According to r2SCAN meta-GGA, cubic Al2 Cu1 N1 Ti3 in Fd3̄m, cubic has a V/N of 13 A^3/atom.
According to r2SCAN meta-GGA, orthorhombic Co2 Sc3 Zr1 in Pmc2₁, orthorhombic has a V/N of 18 A^3/atom.
At the r2SCAN meta-GGA level, cubic Co1 H6 Li1 Ti1 in F4̄3m, cubic shows a V/N of 7 A^3/atom.
At the r2SCAN meta-GGA level, cubic Ga16 Rh7 Sc6 in Fm3̄m, cubic shows a V/N of 16 A^3/atom.
According to r2SCAN meta-GGA, tetragonal Al3 Fe1 Sc4 in P4/mmm, tetragonal has a V/N of 19 A^3/atom.
According to r2SCAN+rVV10, trigonal barium arsenide in P3̄m1, trigonal has a V/N of 37 A^3/atom.
At the r2SCAN meta-GGA level, rhombohedral O8 S2 Sn1 Tl1 in R3̄, rhombohedral shows a V/N of 15 A^3/atom.
At the r2SCAN meta-GGA level, tetragonal Ge3 Ir4 La2 Sb1 in P4̄m2, tetragonal shows a V/N of 19 A^3/atom.
According to r2SCAN meta-GGA, trigonal Cs1 F6 Li1 Pd1 in P312, trigonal has a V/N of 17 A^3/atom.
At the r2SCAN+rVV10 level, monoclinic Cl4 In2 Zn1 in P2₁, monoclinic shows a V/N of 28 A^3/atom.
At the r2SCAN meta-GGA level, BaMgAu in P-62m shows a V/N of 30 A^3/atom.
At the r2SCAN meta-GGA level, orthorhombic Hf2 Pd1 Pt1 in Pmn2₁, orthorhombic shows a V/N of 19 A^3/atom.
At the r2SCAN meta-GGA level, tetragonal In1 P2 Pd7 in I4/mmm, tetragonal shows a V/N of 15 A^3/atom.
According to r2SCAN meta-GGA, tetragonal Ce1 Ru2 Si2 in I4/mmm, tetragonal has a V/N of 17 A^3/atom. In the lab, Ce1 Ru2 Si2 (I4/mmm) shows a volume of 17.15 Å³/atom (diffraction).
According to r2SCAN meta-GGA, Bi2CdO2Se2 in P42/nmc has a V/N of 21 A^3/atom.
According to r2SCAN+rVV10, triclinic C₂₀H₁₉F in P1̄, triclinic has a V/N of 9 A^3/atom. Experiment gives C20H19F (P-1) a volume of 9.25 Å³/atom (296 K, diffraction).